Calculated properties

Formula	Symmetry	Case	Theory	Result	measured
PdCu2Si	I4/mmm, tetragonal	-	r2SCAN	unit-cell parameter a 3.579 Å; length of lattice vector c 7.830 Å; calculated density 8.662 g/cc; average nearest-neighbor distance ⟨dNN⟩ 2.531 Å; shortest interatomic distance involving Pd 2.531 Å	-
SrCaSnGeSe4	P2/m	-	HSE06	unit-cell parameter a 7.348 Å; unit-cell parameter b 4.243 Å; length of lattice vector c 7.385 Å; calculated density 4.853 g/cc; average nearest-neighbor distance ⟨dNN⟩ 2.984 Å	-
CdFeC2O6	R-3, rhombohedral	spins ferromagnetic	r2SCAN	unit-cell parameter a 4.813 Å; length of lattice vector c 15.72 Å; calculated density 4.556 g/cc; average nearest-neighbor distance ⟨dNN⟩ 1.472 Å	-
MnPt2Co3	C2/m, monoclinic	-	r2SCAN	unit-cell parameter a 8.365 Å; unit-cell parameter b 3.783 Å; length of lattice vector c 5.281 Å; calculated density 12.97 g/cc; average nearest-neighbor distance ⟨dNN⟩ 2.624 Å; conventional unit cell angle β 107.7 degrees	-
Cd4HgSe2Te3	R3m	at 1 GPa	HSE06	unit-cell parameter a 4.493 Å; length of lattice vector c 55.01 Å; calculated density 6.169 g/cc; average nearest-neighbor distance ⟨dNN⟩ 2.717 Å; minimum distance from Se to its nearest neighbors 2.646 Å; distance from Se to its farthest first-shell neighbor 2.702 Å	-
Mo5Cr	C2/m, monoclinic	+0.5% uniaxial strain along [010]	r2SCAN	unit-cell parameter a 9.810 Å; unit-cell parameter b 3.127 Å; length of lattice vector c 6.207 Å; calculated density 9.774 g/cc; average nearest-neighbor distance ⟨dNN⟩ 2.671 Å; minimum distance from Cr to its nearest neighbors 2.662 Å	-
CrV3C2N2	P-6m2, hexagonal	-	PBEsol	unit-cell parameter a 2.741 Å; length of lattice vector c 10.57 Å; calculated density 6.200 g/cc; average nearest-neighbor distance ⟨dNN⟩ 2.043 Å	-
C4H10N4O2	P21/c	-	HSE06+D3	unit-cell parameter a 4.961 Å; unit-cell parameter b 4.988 Å; length of lattice vector c 13.11 Å; calculated density 1.525 g/cc; average nearest-neighbor distance ⟨dNN⟩ 1.085 Å; conventional unit cell angle β 101.1 degrees	a = 4.883, b = 5.197 Å (single crystal, 295 K, single-crystal X-ray diffraction, on the paper's own axes)
TaAlSi	P21/m	+1.5% biaxial strain in the (010) plane	r2SCAN	unit-cell parameter a 8.805 Å; unit-cell parameter b 3.591 Å; length of lattice vector c 11.86 Å; calculated density 8.363 g/cc; average nearest-neighbor distance ⟨dNN⟩ 2.595 Å; minimum distance from Al to its nearest neighbors 2.597 Å	-
beta-USi2	P6/mmm	-	PBEsol	unit-cell parameter a 3.999 Å; length of lattice vector c 3.756 Å; calculated density 9.393 g/cc; average nearest-neighbor distance ⟨dNN⟩ 2.531 Å; minimum distance from U to its nearest neighbors 2.976 Å; distance from U to its farthest first-shell neighbor 2.976 Å	a = 4.028, c = 3.852 Å (β, hexagonal, X-ray diffraction), density = 9.25 g/cm³ (β, hexagonal, X-ray)
Zr2PdNi3In2	P-4m2, tetragonal	-	r2SCAN	unit-cell parameter a 4.488 Å; length of lattice vector c 6.376 Å; calculated density 8.982 g/cc; average nearest-neighbor distance ⟨dNN⟩ 2.734 Å	-
K2NaUCl6	Fm-3m, cubic	-	PBEsol	unit-cell parameter a 10.74 Å; calculated density 2.959 g/cc; average nearest-neighbor distance ⟨dNN⟩ 2.903 Å	-